Simulation summary

Crystal	Space group	Theory	Heat of formation [eV atom⁻¹]	experiment
Al1 As4 Ga1 Si1 Zn1	I-4, No. 82	HSEsol	-0.40	-
ordered Al2Ge0.5Si0.5As2	R3m, No. 160	HSE	-0.46	-
Be1 Cs2 Ge1 Te4	Fddd, No. 70	r2SCAN+rVV10	-0.69	-
Ca2 O4 Pb1	Pbam, No. 55	r2SCAN+rVV10	-2.43	-
La3 Si8 Th1	P6/mmm, No. 191	r²SCAN	-0.66	-
CuAlAs4	Pc	HSE	-0.20	-
Be38 Hf1 Li4 Lu2 Pt9	Imm2, No. 44	r²SCAN	-0.49	-
MnAlGe	Imm2	r²SCAN	-0.07	-
B3 W2	R-3m, No. 166	r2SCAN+rVV10	-0.29	-
ordered KCdWTe2Br1.5Cl1.5	P-3, No. 147	r2SCAN+rVV10	-1.01	-
SrWON2	Pna21	rev-vdW-DF2	-1.57	-
Be1 O3 Pd1	R-3c, No. 167	r²SCAN	-1.32	-
Se8S	C2	r2SCAN+rVV10	0.01	-
Mg2 Ni3 O8	C2/m, No. 12	r2SCAN+U	-1.46	-
Cl2 H8 N4 Zn1	C2/m, No. 12	r2SCAN+rVV10	-0.49	-
Ga4 S4 Sn1	Pa-3, No. 205	HSEsol	-0.68	-
Al4 La2 O15 Sr6	Cmc21, No. 36	r²SCAN	-3.29	-
Bi2 Br1 I2 P1 Te3	Cm, No. 8	rev-vdW-DF2	-0.27	-
Cl1 N2 Y3	P63/mmc, No. 194	r²SCAN	-1.83	-
OsSb2	Pnnm	r²SCAN	-0.06	formation enthalpy -22.2 kJ/mol, or -0.0767 eV/atom (powder, high-temperature direct synthesis calorimetry)
Ba1 Cd2 Sb2	Pnma, No. 62	r²SCAN	-0.67	-
C1 Cr2	Pnnm, No. 58	r²SCAN	0.01	-
B2 Co1 Ga1 O6	R-3, No. 148	r2SCAN+U	-2.15	-
Rb2 Sn1 Te4	P21/m, No. 11	r2SCAN+rVV10	-0.67	-